HSE run on CoNiAlSi2 (P2/c), 2 + 2 superlattice finished: theoretical Eg = 0.0 eV
HSE run on SrCaPd2Ga (P2), 2 + 2 superlattice finished: theoretical Eg = 0.0 eV
r2SCAN+rVV10 run on Cr4BC (P4/nbm), 1 + 1 superlattice finished: theoretical Eg = 0.0 eV
DFT-LDA run on ordered Zr0.5Ti0.5O2 (Pmma), 2 + 2 superlattice finished: theoretical Eg = 2.0 eV; vs observed: Zr0.5Ti0.5O2 (alloy, Pbcn): band gap 3.65 eV (diffuse reflectance at room temperature)
HSE run on ordered Sn0.5Ge0.5O2 (Cmmm) finished: theoretical Eg = 2.9 eV
r2SCAN+D3(BJ) run on ordered InSe0.5S0.5, freestanding sheet, two layers, parallel, S over In finished: theoretical Eg = 1.6 eV
PBEsol+DMFT run on CaRu2SiGe (I4mm) finished: theoretical Eg = 0.0 eV
HSE run on InSn (P4/mmm), 1 + 1 superlattice finished: theoretical Eg = 0.0 eV; vs observed: InSn (phase not stated): band gap 0 eV (a metal, no gap)
HSE run on AgAuSnO2 (C2/c) finished: theoretical Eg = 1.4 eV
GGA-PBEsol run on PtPdFe3 (I4mm) finished: theoretical Eg = 0.0 eV
HSE run on BaHOCl (P63mc) finished: theoretical Eg = 6.2 eV
DSH run on cubic LaAlO3 (Pm-3m) finished: theoretical Eg = 5.7 eV; vs observed: LaAlO3 (perovskite): band gap 5.6 eV (d-state bandgap)
HSE run on Ag2AsPSe2 (P21/m), 1 + 1 superlattice finished: theoretical Eg = 0.0 eV
HSE03 run on MnSeTe, sheet, two layers, parallel, Se over Mn finished: theoretical Eg = 0.0 eV
MS2 run on Sc2Ni8ZnAu (P-4m2), 1 + 1 superlattice finished: theoretical Eg = 0.0 eV
CAM-B3LYP run on LaYTa2O8 (P2), 1 + 1 superlattice finished: theoretical Eg = 8.8 eV
HISS run on Y2AlSn2 (Immm) finished: theoretical Eg = 0.0 eV
r²SCAN run on Hf3Pt2Ni (P21/m) finished: theoretical Eg = 0.0 eV
MGGAC run on ordered MnPd2Si0.5Ge0.5 (Amm2), 1 + 1 superlattice finished: theoretical Eg = 0.0 eV
DFT-LDA run on VCoGe2 (P4/nmm) finished: theoretical Eg = 0.0 eV
HSE run on layered LiNbO2 finished: theoretical Eg = 2.5 eV
PBEsol+DMFT run on CoVSe3 (P21/m) finished: theoretical Eg = 0.0 eV
HSE run on KO (Cmce) finished: theoretical Eg = 4.1 eV
r2SCAN-L run on YNi2Ge2 (P4/nmm) finished: theoretical Eg = 0.0 eV
HSE run on α-MnSe (Fm-3m) (remark: not the ground state) finished: theoretical Eg = 1.0 eV; vs observed: band gap 2.5 eV (NaCl type)
HSE run on Ta3W3Au2 (R32), 1 + 1 superlattice finished: theoretical Eg = 0.0 eV
mBEEF run on TlSnBi (P3m1) finished: theoretical Eg = 0.0 eV
GGA-PBEsol run on BaZnO2 (R-3m) finished: theoretical Eg = 2.4 eV
r2SCANh run on beta-cristobalite SiO2 (I-42d) finished: theoretical Eg = 7.3 eV; vs observed: SiO2 (P3221): optical gap 8.5 eV (the onset of absorption, not the exciton's peak, at 80 K, by optical absorption, on a single crystal)
MS1 run on Ru2Pt3 (R-3m) finished: theoretical Eg = 0.0 eV
r²SCAN run on SnSeS (Pc), 2 + 2 superlattice finished: theoretical Eg = 2.0 eV; vs observed: SnSeS (alloy, P-3m1): band gap 1.59 eV (nanostructure, diffuse reflectance)
SCAN run on Zn2SnGeAs4 (I-4), 1 + 1 superlattice (remark: doubtful: a label or description may not fit the structure that was computed) finished: theoretical Eg = 0.3 eV